DFT results

intermetallic Mn2Co3Au3 [Pmmm] | SOGGA11 | density of states within about 0.2 eV of the Fermi level: 1.062 states/eV per atom | spin polarisation near the Fermi level: -57.03 % | largest spin moment on one atom: 3.494 μB
strontium calcium ruthenium oxide SrCaRu2O6 [P4/mmm] | LDA (VWN) | density of states within about 0.2 eV of the Fermi level: 0.700 states/eV per atom | spin polarisation near the Fermi level: 12.82 % | largest spin moment on one atom: 0.806 μB
intermetallic Co3CuIn2 [P3m1] | optB88-vdW | density of states within about 0.2 eV of the Fermi level: 1.112 states/eV per atom | spin polarisation near the Fermi level: -66.54 % | largest spin moment on one atom: 1.518 μB
indium copper iron sulfide InCuFe2S4 [I-42m], on the lattice of InCuFe2Se4 | PBEsol | density of states within about 0.2 eV of the Fermi level: 1.016 states/eV per atom | largest spin moment on one atom: 3.027 μB
intermetallic YAgAl [P6_3/mmc], on the lattice of YZnAl | LDA | density of states within about 0.2 eV of the Fermi level: 0.711 states/eV per atom
Fe3Ni5 [P4/mmm], at 3 GPa | mBEEF | density of states within about 0.2 eV of the Fermi level: 0.590 states/eV per atom | spin polarisation near the Fermi level: -55.19 % | largest spin moment on one atom: 2.893 μB
nickel nitride Ni8N [Fm-3m], +1% uniaxial strain along [001] | rMS-RPBEl | density of states within about 0.2 eV of the Fermi level: 1.135 states/eV per atom | spin polarisation near the Fermi level: -45.27 % | largest spin moment on one atom: 0.773 μB
Lu [P6_3/mmc], -1.5% uniaxial strain along [11-20] | PBEsol | density of states within about 0.2 eV of the Fermi level: 1.653 states/eV per atom | mean Fermi velocity: 2.995 10⁵ m/s | energy relative to the unstrained cell: 1.796 meV/atom | uniaxial stress, positive in tension: -1.361 GPa
intermetallic Fe4Pt3 [I4/mmm] | r²SCAN | density of states within about 0.2 eV of the Fermi level: 0.591 states/eV per atom | spin polarisation near the Fermi level: -53.29 % | largest spin moment on one atom: 3.173 μB
intermetallic Co6PdFe [Pmm2] | LDA | density of states within about 0.2 eV of the Fermi level: 0.951 states/eV per atom | spin polarisation near the Fermi level: -62.08 % | largest spin moment on one atom: 2.625 μB
As2C2NbTi5 [Amm2] | PBEsol | density of states within about 0.2 eV of the Fermi level: 0.417 states/eV per atom
ZrTi3Co2Si2 [Pm] | LDA | density of states within about 0.2 eV of the Fermi level: 1.019 states/eV per atom
VWAs2 [Pmc21] | r²SCAN | density of states within about 0.2 eV of the Fermi level: 0.577 states/eV per atom | shear modulus (Hill average): 91.37 GPa | Young's modulus (Hill average): 232.0 GPa | Poisson's ratio (Hill average): 0.270 | longitudinal speed of sound in a polycrystal: 5.341 km/s | transverse speed of sound in a polycrystal: 3.000 km/s
C2Mo2N3Ti3 [R3m], at 16 GPa | LDA (remark: doubtful: the average over energy may be far from the value at the Fermi level itself, and can even change the other way) | density of states within about 0.2 eV of the Fermi level: 0.417 states/eV per atom
intermetallic WPt5 [P4/mmm] | optB86b-vdW | density of states within about 0.2 eV of the Fermi level: 1.198 states/eV per atom
C15 Fe2Zr [Fd-3m], on the lattice of NpFe2 | MS-B86bl | density of states within about 0.2 eV of the Fermi level: 0.631 states/eV per atom | spin polarisation near the Fermi level: -11.94 % | largest spin moment on one atom: 1.969 μB; vs measured: unstrained Fe2Zr (Fd-3m): ordered moment 2.11 μB (single crystal, for Fe, 4.2 K, polarized and unpolarized neutron diffraction)